GFN1-xTB (tight binding) run on CSi₅ [P6̄m2], neutral C vacancy (VC), calculated in a cell of 36 atoms (remark: doubtful: a label or description may not fit the structure that was computed) finished: density of states within about 0.4 eV of the Fermi level = 0.230 states/eV per atom
PBEsol+D3(BJ) run on β-BiKS₂(112̄0) surface, 4.2 Å thick layer finished: theoretical band gap = 2.29 eV; vs experiment: bulk BiKS2 (R-3m): band gap = 1.55 eV (powder, diffuse reflectance)